First-principles data

Compound & Symmetry & Method & Volume [Å³ per atom] & experimental value \\
\hline
titanium molybdenum boride (Ti₃Mo₃B₄) & Amm2 & r²SCAN & 11.4 & - \\
lithium lead fluoride (LiPbF₅) & C2/c & r²SCAN & 15.2 & - \\
ordered AlAs₀.₇₅P₀.₂₅ & P4̄3m & r²SCAN & 22.3 & - \\
scandium niobium nitride (ScNbN₂) & P6₃/mmc & r²SCAN+rVV10 & 10.7 & - \\
low-temperature Mg₂NiH₄ & - & r²SCAN & 9.5 & Mg2NiH4 (C2/m): volume 9.81 Å³/atom (diffraction) \\
full-Heusler Co₂MnSn & - & r²SCAN & 13.2 & volume 13.57 Å³/atom (diffraction) \\
ZrFe4Al8 & I4/mmm & r²SCAN & 14.1 & - \\
MoAlB MAB phase & Cmcm & GGA-PBEsol & 11.5 & volume 11.61 Å³/atom (diffraction) \\
intermetallic V₆W₅Ir & Immm & r²SCAN & 14.3 & - \\
magnesium tin oxide (MgSn₂O₅) & Cmcm & r²SCAN & 13.0 & - \\
Zr2Se3S3 & Pm & r²SCAN+rVV10 & 22.4 & - \\
Mn2Pd7Sn3 & I4/mmm & r²SCAN & 16.2 & - \\
lithium magnesium arsenide (LiMgAs) & P4/nmm & r²SCAN+rVV10 & 20.1 & - \\
rubidium scandium sulfide (RbSc₅S₈) & C2/m & r²SCAN & 22.8 & - \\
NaIr(SO₄)₂ & C2/m & r²SCAN+rVV10 & 11.9 & - \\
Pd15Cu4Cd & P4/mmm & r²SCAN & 14.5 & - \\
intermetallic Y₂MnIr₃ & P6₃/mmc & r²SCAN & 17.8 & - \\
potassium lead fluoride (K₂PbF₄) & Pbam & r²SCAN & 19.2 & - \\
praseodymium europium telluride (PrEuTe₂) & R3̄m & r²SCAN+rVV10 & 33.1 & - \\
calcium copper rhodium oxide (CaCu₃Rh₄O₁₂) & Im3̄ & r²SCAN & 10.1 & - \\
intermetallic TcRu & P6̄m2 & r²SCAN & 13.8 & - \\
SrLaZnRuO₆ & Pc & r²SCAN+rVV10 & 12.2 & - \\
CaMgB2O5 & P21/c & r²SCAN & 10.2 & volume 10.21 Å³/atom (diffraction) \\
CrVO3 & R-3 & r²SCAN+U & 9.9 & - \\